Calculated properties

## Cu2FeSnS4 (Fmm2), Pd substituting for Cu, 1 in 8
PBEsol results
lattice constant a: 7.606 Å
lattice parameter b: 7.616 Å
unit cell dimension c: 10.53 Å
mean dopant-site bond length (CN = 4): 2.354 Å
ΔV_atom/V_atom: 0.356 %

## epsilon-Cu3Sn(100) (Pmmn, #59), 6.4 Å thick
PBEsol results
E_vac − E_F: 4.66 eV

## Ga4Al4P7As (P3m1, #156), neutral P vacancy defect (VP) (site 3 of 7), 48 atoms/cell
PBEsol+D3(BJ) results
remark: doubtful
net spin magnetisation per cell: 0.250 Bohr magnetons
largest atomic spin magnetic moment: 0.047 Bohr magnetons

## PbCdTeSO6 (Pm, #6)
r2SCAN results
hole eff. mass (directional harmonic avg.): 1.217 m_0

## TiVO4 (P-421m, #113), neutral H interstitial (H(i)), 24 atoms per supercell, pure elements as reference
PBEsol results
E_form: -0.28 eV

## RuCu2(001) (I4/mmm, #139), 17.5 Å thick
PBEsol results
E_vac − E_F: 4.83 eV

## CoMn(110) (Pm-3m, #221), 6.0 Å thick
MACE-MPA-0 (machine-learned potential) results
surface energy σ: 2.06 J m-2

## Al7GaTe2Se2S4, freestanding sheet
PBE results
average nearest-neighbor distance: 2.395 Å
z_max − z_min of the atomic positions: 5.133 Å
lattice constant a: 7.550 Å
lattice parameter b: 13.00 Å
mean Al–neighbor distance (4 nearest neighbors): 2.478 Å
mean Ga–neighbor distance (4 nearest neighbors): 2.554 Å

## Si5GeC4 (Cm, #8)
GFN1-xTB (tight binding) results
remark: doubtful: it relaxed to a cell whose proportions differ from the given one's by over 8%
volume: 13.8 Å^3/atom

## SrPtAs (P63/mmc)
LDA results
remark: doubtful: it includes the strain energy of another functional's geometry
heat of formation: -1.01 eV per atom

## HfN(11-20) (P63/mmc, #194), 9.4 Å thick
PBEsol results
surface energy σ: 2.89 J m-2

## LiTiO2(001) (I41/amd, #141), 8.4 Å thick
r2SCAN+rVV10 results
remark: doubtful: it includes the strain energy of another functional's geometry
surface energy σ: 1.19 J m-2

## chalcopyrite BeSiN2 (I-42d), neutral Si vacancy, 32-atom cell, from the pure elements
PET-MAD-S 1.6 (machine-learned potential) results
E_form: 9.65 eV

## TaNbCo6 (Fm-3m), Zr substituting for Ta, 1 in 4
WC results
electronic density of states near the Fermi level (within about 0.4 eV): 1.128 states/eV per atom

## tetragonal AgGaS2, neutral Ag vacancy defect (VAg), 32 atoms/cell
PBE results
calculated largest energy gap near the Fermi level: 1.147 eV
calculated energy gap between occupied and unoccupied states: 0.000 eV
measured: undoped AgGaS2 (I-42d): band gap 2.73 eV

## NiAl (R-3m)
SevenNet-l3i5 (machine-learned potential) results
heat of formation: -0.44 eV per atom
measured: NiAl (CsCl type, Pm-3m): formation enthalpy -28.3 kcal/mol (298 K)

## PbSnSSe(11-20) (R3m, #160), 4.3 Å thick
PBE results
IP: 4.70 eV

## In2Te5 (Cmc21, #36), freestanding sheet, number of layers: 2
HSE06@PBE results
calculated direct gap E_g,dir: 1.547 eV

## TiAl4(001) (Immm, #71), 7.0 Å thick
PET-OMat-S (machine-learned potential) results
surface energy σ: 1.43 J m-2

## Li2AgBr3(010) (C2/m, #12), 18.0 Å thick
PBE+D3 results
electron affinity: 3.41 eV

## CoNiSi4(101) (P4/mmm, #123), 12.3 Å thick
rVV10 results
electronic density of states near the Fermi level (within about 0.2 eV): 0.257 states/eV per atom

## Ta2F (Fmmm, #69), substitutional C impurity at the F site (CF), substituted fraction x = 1/12
PBEsol results
electronic density of states near the Fermi level (within about 0.4 eV): 0.677 states/eV per atom

## MgZn2O3 (P3m1), (11-20) surface, 8.2 Å film
rigid-ion Morse (force field) results
surface energy σ: 1.28 J m-2

## SnSSe (C2/m, #12), freestanding sheet, number of layers: 2
HSE06@PBE results
calculated direct gap E_g,dir: 1.730 eV

## Li2HCl(10-10) (R-3m, #166), 5.8 Å thick
PBEsol results
IP: 5.52 eV

## WRe (Cmmm), Mn substituting for W, 25% Mn
PBEsol results
lattice constant a: 3.074 Å
lattice parameter b: 4.385 Å
unit cell dimension c: 4.374 Å
mean dopant-site bond length (CN = 8): 2.675 Å
ΔV_atom/V_atom: -2.914 %

## YNbO4 (P21, #4), neutral Y interstitial (Y(i)), 24 atoms per supercell, pure elements as reference
PBE results
E_form: 2.50 eV

## Ga3P2Sb(11-20) (P3m1, #156), 4.0 Å thick
HSE06 results
IP: 5.71 eV

## Sn2Ge3Se2Te2S (Cm, #8)
PBE results
calculated band-gap energy: 0.21 eV

## SnGe2 (P3m1, #156)
PBE results
electronic density of states near the Fermi level (within about 0.2 eV): 0.074 states/eV per atom

## HfWNi4, (100)-oriented film, ~8 Å thick ({001} of the parent tetragonal lattice), outermost Ni replaced by Pt
PBEsol results
electronic density of states near the Fermi level (within about 0.2 eV): 0.881 states/eV per atom

## rock-salt ScN
LDA results
remark: doubtful: it includes the strain energy of another functional's geometry
heat of formation: -2.32 eV per atom
measured: formation enthalpy -285 kJ/mol (298 K)